Computed values

Ba2Mg17 (space group R-3m) | r2SCAN meta-GGA | lattice constant a (hexagonal axes): 10.625 Å | lattice constant c (hexagonal axes): 15.533 Å
polar orthorhombic Hf0.5Zr0.5O2 with Sn substituting for 6.25% of the cations, (001) film, εxx = εyy = +2%, single SQS cell (Hf15Zr15Sn2O64) | r2SCAN meta-GGA (remark: not checked against measurements) | lattice constant a: 5.381 Å | lattice constant b: 5.148 Å | lattice constant c: 5.035 Å
TiO2:Ga (rutile, 2 Ga_Ti + 1 V_O in 8 f.u.), most stable structure found, P1 symmetry, (110) film epitaxially constrained to MoO2, axes referred to ideal rutile with a ≤ b | GGA-PBEsol (remark: not checked against measurements; for one orientation of the dopants) | lattice constant a: 4.770 Å | lattice constant b: 4.783 Å | lattice constant c: 2.774 Å | volume per formula unit: 31.64 Å³ | largest deviation of a cell angle from 90°: 0.5 degrees
NaCl-type Al0.67Sc0.33N with Y substituting 2.08% of the cations, σ = 0, single SQS configuration, Al31Sc16YN48 | r2SCAN meta-GGA (remark: not checked against measurements) | lattice constant a: 4.242 Å
rutile-based superlattice of TiO2 and ZrO2 layered parallel to the (101) plane, stacking: 2/1 cation planes, applied stress: none, space group: P21/c, reference axes: ideal rutile cell | DFT-LDA (remark: not checked against measurements; the rutile cell can't hold a distortion that may lower it) | lattice constant a: 4.621 Å | lattice constant b: 4.649 Å | lattice constant c: 3.029 Å | volume per formula unit: 32.54 Å³ | largest deviation of a cell angle from 90°: 0.2 degrees
rutile TiO2 with 1 Y for Ti and 1 interstitial H in 16 formula units, lowest arrangement found, stress-free, space group P1, the ideal rutile cell's axes a ≤ b | GGA-PBEsol (remark: not checked against measurements; the rutile cell can't hold a distortion that may lower it) | lattice constant a: 4.592 Å | lattice constant b: 4.669 Å | lattice constant c: 2.982 Å | volume per formula unit: 31.96 Å³ | largest deviation of a cell angle from 90°: 1.0 degrees
full-Heusler Ni2HfSn (space group Fm-3m, No. 225) | GGA-PBEsol | lattice constant a: 6.200 Å; vs measured: a = 6.24 Å (diffraction)
ScCd7 (space group Cmcm, No. 63), a < c < b | r2SCAN meta-GGA | lattice constant a: 7.328 Å | lattice constant b: 10.063 Å | lattice constant c: 9.311 Å
IrO2 (space group P42/mnm) | RPBE | lattice constant a: 4.5673 Å | lattice constant c: 3.1925 Å; vs measured: a = 4.499, c = 3.153 Å (rutile, 300 K, synchrotron powder XRD)
magnesium- and titanium-codoped wurtzite AlN, with 4.17% and 4.17% of cation sites occupied, respectively, σ = 0, single SQS configuration, Al44Mg2Ti2N48 | r2SCAN meta-GGA (remark: not checked against measurements) | lattice constant a: 3.127 Å | lattice constant c: 4.988 Å
wurtzite ZnO with 16.7% Mg on the cation sublattice, (0001) film, εxx = εyy = -1%, single SQS cell (Zn40Mg8O48) | DFT-LDA (remark: not checked against measurements) | lattice constant a: 3.163 Å | lattice constant c: 5.191 Å
NaCl-type Al0.67Sc0.33N with In substituting 2.08% of the cations, σ = 0, single SQS configuration, Al31Sc16InN48 | GGA-PBEsol (remark: not checked against measurements) | lattice constant a: 4.226 Å